Crystal & Space group & System & Functional & Calculated smallest valence-to-conduction band gap at the same k-point [eV] & experiment \\
\hline
zinc-blende InP & F-43m & +1% biaxial strain in the (110) plane & PBE0@PBE & 1.817 & unstrained InP (F-43m): band gap 1.35 eV (300 K) \\
rhombohedral AlBP2 & #160 & under uniaxial strain of -1% in the [11-20] direction & rev-vdW-DF2 & 1.446 & - \\
CuAu-ordered In0.5Ga0.5P & - & -1% (001) biaxial strain & HSE06@PBE & 1.791 & unstrained In0.5Ga0.5P (alloy, F-43m): band gap 1.98 eV \\
rhombohedral CsO3Br & #160 & - & HSE06 & 5.511 & - \\
zinc-blende GaP & - & -0.8% (001) biaxial strain & PBEsol & 1.849 & unstrained GaP (F-43m): smallest direct gap 2.78 eV (E0 end point of the alloy series) \\
rock-salt CaS & #225 & -0.75% (001) biaxial strain & PBE0 & 5.187 & unstrained CaS (NaCl type, Fm-3m): smallest direct gap 5.34 eV (single crystal, 2 K, direct gap at X point) \\
antifluorite Na2Se & #225 & (110) biaxial strain, ε∥ = +2%, ε⊥ = 0 & HSE06@PBE & 2.775 & - \\
2H-AgAlO2 & - & - & r2SCAN0 & 5.190 & - \\
cubic perovskite CsCaF3 & - & - & PBEsol0 & 9.936 & - \\
cubic ZnS & - & - & GW (G₀W₀@PBE) & 3.395 & band gap 3.84 eV (β, zincblende) \\
Ga2AlPAs2 & I-4m2 & - & GW (G₀W₀@PBE) & 2.096 & - \\
tetragonal InPS4 & #82 & - & HSE06@PBE & 3.523 & band gap 3.44 eV \\
antifluorite Be2C & - & -1.5% (001) biaxial strain & HSE06@PBE & 5.029 & - \\
diamond (C) & - & (001) biaxial strain, ε∥ = +1.6%, ε⊥ = 0 & WC & 5.231 & unstrained C (diamond, Fd-3m): smallest direct gap 7.5 eV (approximate) \\
zinc-blende BP & - & uniaxially strained by +2.4% along [111], zero transverse strain & GW (G₀W₀@PBEsol) & 3.911 & BP (F-43m): smallest direct gap 4.25 eV (film, photo- and electroreflectance) \\
rock-salt KBr & #225 & - & GW (G₀W₀@LDA) & 7.030 & band gap 7.4 eV (rock salt, mostly low-temperature values) \\
YBi2O4Cl & P4/mmm & - & GW (G₀W₀@PBE) & 2.381 & - \\
ZrSiC2 & P3m1 & +2.4% uniaxial strain along [11-20] & PBEsol & 0.973 & - \\
Al2AsSb & P-4m2 & - & LDA & 0.603 & - \\
orthorhombic FeAs2 & #58 & - & GW (G₀W₀@PBE) & 0.610 & - \\
rhombohedral KYS2 & #166 & - & GW (G₀W₀@PBE) & 4.506 & - \\
AlPO4 & I-4 & at 12 GPa & PBEsol & 6.516 & - \\
tetragonal TiSi3C4 & #115 & - & HSEsol & 2.178 & - \\
monoclinic AlBN2 & #6 & shear strain of +1.8% between the [010] and [100] directions & GW (G₀W₀@PBE) & 4.572 & - \\